| Crystal | Symmetry | System | Functional | Result | observed |
|---|---|---|---|---|---|
| Pd2TiO6 | P21/m | temperature: 300 | DFT-r2SCAN | lattice thermal conductivity along the c axis at 300 K (BTE, r2SCAN) 7.27 W/mK | - |
| Cd6InSb4I3 | R3 | temperature: 300 | r²SCAN+rVV10 | lattice thermal conductivity along the c axis at 300 K (BTE, r2SCAN) 0.61 W/mK | - |
| laurite (ruthenium disulfide) | - | temperature: 300 | DFT-r2SCAN | lattice thermal conductivity along the c axis at 300 K (BTE, r2SCAN) 29.22 W/mK; r2SCAN isotope effect P = (κ_pure − κ_nat)/κ_nat on the lattice thermal conductivity at 300 K 8.4 % | thermal conductivity 20 W/(m K) (polycrystal, 300 K) |
| AlGaO₆Te | #102 | temperature: 300 | DFT-r2SCAN | lattice thermal conductivity along the c axis at 300 K (BTE, r2SCAN) 25.44 W/mK | - |
| GeK₇O₈P | #4 | temperature: 300 | DFT-r2SCAN | lattice thermal conductivity along the c axis at 300 K (BTE, r2SCAN) 0.78 W/mK | - |
| HgO₃Sb | #92 | temperature: 300 | DFT-r2SCAN | lattice thermal conductivity along the c axis at 300 K (BTE, r2SCAN) 1.44 W/mK | - |
| calcite-type gallium borate | #167 | temperature: 300 | DFT-r2SCAN | lattice thermal conductivity along the c axis at 300 K (BTE, r2SCAN) 17.54 W/mK | - |
| LaO₂SmTe | #156 | temperature: 300 | DFT-r2SCAN | lattice thermal conductivity along the c axis at 300 K (BTE, r2SCAN) 8.01 W/mK; r2SCAN isotope effect P = (κ_pure − κ_nat)/κ_nat on the lattice thermal conductivity at 300 K 2.7 % | - |
| CuBe18BSe20 | P-42m | temperature: 300 | DFT-r2SCAN | lattice thermal conductivity along the c axis at 300 K (BTE, r2SCAN) 25.35 W/mK; r2SCAN isotope effect P = (κ_pure − κ_nat)/κ_nat on the lattice thermal conductivity at 300 K 36.0 % | - |
| ZnSb₂O₄ (zinc antimonite) | #135 | temperature: 300 | DFT-r2SCAN | lattice thermal conductivity along the c axis at 300 K (BTE, r2SCAN) 2.67 W/mK | - |
| ScAlO₃ (scandium aluminate) | #185 | temperature: 300, grain: 20 | DFT-r2SCAN | lattice thermal conductivity along the c axis at 300 K (BTE, r2SCAN) 18.11 W/mK | - |
| AsCaScSe | #160 | temperature: 300 | DFT-r2SCAN | lattice thermal conductivity along the c axis at 300 K (BTE, r2SCAN) 7.86 W/mK | - |
| Be₃N₄W | #31 | temperature: 300 | DFT-r2SCAN | lattice thermal conductivity along the c axis at 300 K (BTE, r2SCAN) 32.93 W/mK | - |
| MgCo₂O₄ (magnesium cobaltite) | #227 | temperature: 300 | DFT-r2SCAN | lattice thermal conductivity along the c axis at 300 K (BTE, r2SCAN) 64.28 W/mK | - |
| Ga₃In₂NO₆ | #186 | temperature: 300 | DFT-r2SCAN | lattice thermal conductivity along the c axis at 300 K (BTE, r2SCAN) 15.39 W/mK | - |
| GeNbRh | #216 | temperature: 300, grain: 20 | r²SCAN+rVV10 | lattice thermal conductivity along the c axis at 300 K (BTE, r2SCAN) 36.36 W/mK | - |